1. SrZr(BO3)2 (R-3): HSE06 average volume per atom 12.3 Å^3/atom
2. α-quartz SiO2 (#154): r2SCAN average volume per atom 12.6 Å^3/atom; vs lab value: volume 12.58 Å³/atom (diffraction)
3. SrAs3 (#12): HSE06 average volume per atom 25.7 Å^3/atom
4. Nb15PtC8 (#8): r2SCAN average volume per atom 14.0 Å^3/atom
5. Ca2GdO3 (P-3m1): r2SCAN+rVV10 average volume per atom 13.8 Å^3/atom
6. LiAgTiF6 (P-31c): r2SCAN+rVV10 average volume per atom 12.8 Å^3/atom
7. Sc3Ga5O12 (#230): r2SCAN average volume per atom 10.7 Å^3/atom
8. MgHg2ZnSe4 (I-4): r2SCAN+rVV10 average volume per atom 26.4 Å^3/atom
9. Y3In5 (#63): r2SCAN average volume per atom 25.9 Å^3/atom
10. HP-LaPtSn: r2SCAN+rVV10 average volume per atom 23.6 Å^3/atom; vs lab value: LaPtSn (Pnma): volume 23.63 Å³/atom (diffraction)
11. TaCd8Zn7Si16P32 (#82): r2SCANh average volume per atom 20.1 Å^3/atom
12. Ti2AgBe2 (#127), no spin: r2SCAN average volume per atom 13.4 Å^3/atom
13. CuCd2AlS4 (#31): HSE06+D3 average volume per atom 21.0 Å^3/atom
14. TbTi2Ga4 (I4/mmm): revTPSS average volume per atom 17.2 Å^3/atom
15. Bi24HfGeO40 (#195): HSEsol average volume per atom 15.7 Å^3/atom
16. Mg32SnC15 (#229): HSE06 average volume per atom 14.0 Å^3/atom
17. ilmenite-type ZnTiO3: r2SCAN+U average volume per atom 10.3 Å^3/atom
18. Rb2Te2 (#189): r2SCAN+rVV10 average volume per atom 46.6 Å^3/atom
19. Ho2MgO4 (#227): HSE06 average volume per atom 14.1 Å^3/atom
20. NaSrP (P-62m): r2SCAN average volume per atom 25.4 Å^3/atom
21. Sr24Hf3SiO32 (Pm-3m): r2SCAN average volume per atom 17.1 Å^3/atom
22. Ba15PbHf4Ti12O48 (#8): HSE06 average volume per atom 13.3 Å^3/atom
23. ZnTeF6 (#148): r2SCAN+rVV10 average volume per atom 13.6 Å^3/atom
24. Ta6Nb5Rh (#71): r2SCAN average volume per atom 17.5 Å^3/atom